First-principles data

L12 ScGa3 (space group Pm-3m, cubic) by DFT-PBEsol -> ν (Hill average) 0.275, polycrystalline longitudinal sound velocity 4.739 km s⁻¹, aggregate shear-wave velocity VS 2.640 km s⁻¹, Debye temperature from elastic constants 342.9 K
TaCo2 (space group Fd-3m, cubic) by DFT-PBEsol (remark: doubtful) -> electronic DOS g(EF) 1.401 states/eV per atom
ordered GeS0.5Se0.5, nanosheet by rSCAN -> CBM depth below vacuum 3.2 eV
Ta2HfSi6 (space group C222, orthorhombic) by DFT-PBEsol -> E_form -0.6 eV atom⁻¹
MnMoN2 (space group P-6m2), +2% biaxial strain in the (11-20) plane by HSEsol -> total magnetic moment per atom 0.0 μB/atom
TiAl5 (space group P-3m1) by PET-MAD-S 1.6 (machine-learned potential) -> K0 88 GPa
KCrBi2O7 (space group C2, monoclinic) by DFT-r2SCAN (remark: doubtful) -> DOS within ~0.4 eV of EF 0.392 states/eV per atom
K2Be2AsSb (space group P-6m2) by DFT-PBE (remark: doubtful; without LO-TO splitting) -> highest optical phonon frequency at Γ 755 1/cm
CaRuO3 (space group Cmcm, orthorhombic) by DFT-PBEsol (remark: without LO-TO splitting) -> highest optical phonon frequency at Γ 662 1/cm
MgNi3O4 (space group R-3m, rhombohedral), at p = 6 GPa by DFT-PBE -> total magnetic moment per atom 0.0 μB/atom
InAlO3 (space group Imma, orthorhombic) by optB88-vdW -> atomic volume 10 Å^3/atom
L12 Fe3Pt (space group Pm-3m), at 6 GPa by MACE-MPA-0 (machine-learned potential) -> lowest zone-center optical phonon frequency (negative if imaginary) 136.4 1/cm
In3PAs2 (space group P3m1, trigonal) by DFT-PBE -> atomic volume 29 Å^3/atom
ZrMoN2 (space group P-3m1, trigonal), (11-20) plane strained biaxially by +3% by r²SCAN+D3(BJ) -> calculated bandgap energy 0.0 eV
B1 RbCl by PET-MAD-S 1.6 (machine-learned potential) (remark: without LO-TO splitting) -> highest optical phonon frequency at Γ 119 1/cm; vs observed: RbCl (Fm-3m): highest zone-centre phonon 118 cm⁻¹ (film, far-infrared transmission)
ordered Hf0.25Ti0.75O2 (space group Cmmm, orthorhombic), (010) plane strained biaxially by +1.5% by GFN1-xTB (tight binding) -> atomic volume 10 Å^3/atom
Sr2ScNbO6 (space group P4/mmm) by DFT-PBE -> electron effective mass m* 0.66 mₑ
HfTiO4 (space group P21212) by PW91 -> calculated bandgap energy 2.6 eV; vs observed: HfTiO4 (orthorhombic, Pbcn): optical gap 3.42 eV (film, as deposited, indirect allowed transition, XPS Hf:Ti 0.48:0.52, optical absorption)
ordered Sc0.5In0.5N (space group P-3m1, trigonal) by DFT (LDA) -> electron effective mass m* 0.35 mₑ
InS (space group C2/m, monoclinic), (010) plane strained biaxially by +3% by CHGNet 0.3.0+D3(BJ) (machine-learned potential) (remark: doubtful: it relaxed to a cell whose proportions differ from the given one's by over 8%) -> atomic volume 24 Å^3/atom; vs observed: unstrained InS (Pnnm): volume 23.29 Å³/atom (diffraction)
ordered Ge0.5Si0.5O2 (space group Cmmm, orthorhombic), (100) plane strained biaxially by -1% by GLLB-SC -> calculated Eg^dir 5.252 eV
ordered In0.5Ga0.5Se (space group R3m, rhombohedral), +3.6% [11-20] uniaxial strain by DFT (LDA) -> total energy per atom referenced to zero strain 6.916 meV atom⁻¹, uniaxial stress (tension positive) 2.296 GPa
B2 LaMg by SCAN -> DOS within ~0.2 eV of EF 1.016 states/eV per atom, average Fermi velocity 3.612 10⁵ m/s
Cd3CoSe2S2 (space group Amm2), spins alternating (100) planes by DFT-PBE -> crystal density 5.017 g/cm³, ⟨dNN⟩ 2.470 angstrom
Bi2Al4O9 (space group Pbam) by DFT-PBEsol -> atomic volume 12 Å^3/atom; vs observed: volume 11.91 Å³/atom (300 K, diffraction)
RuO2 (space group Fm-3m) by LAK (remark: doubtful: it includes the strain energy of another functional's geometry) -> energy per atom referenced to the Pa-3 structure 45.05 meV atom⁻¹
HfTeSe2, nanosheet by DFT-r2SCAN -> DOS within ~0.2 eV of EF 0.059 states/eV per atom
Hf3Zr3AlGe (space group R-3, rhombohedral) by LAK (remark: doubtful: it includes the strain energy of another functional's geometry) -> E_form -0.2 eV atom⁻¹
InSb by DFT (LDA) (remark: doubtful: it includes the strain energy of another functional's geometry) -> E_form -0.1 eV atom⁻¹; vs observed: formation enthalpy -31.13 kJ/mol (298 K)
ordered CdS0.5Se0.5 (space group R3m, rhombohedral), (0001) plane strained biaxially by +1% by DFT-PBEsol -> lowest zone-center optical phonon frequency (negative if imaginary) 38.39 1/cm
CuGaAsCl (space group I212121) by MS2 (remark: doubtful: it includes the strain energy of another functional's geometry) -> E_form -0.2 eV atom⁻¹
ordered In0.5Al0.5N (space group P3m1, trigonal) by PET-OMAD-S (machine-learned potential) -> atomic volume 13 Å^3/atom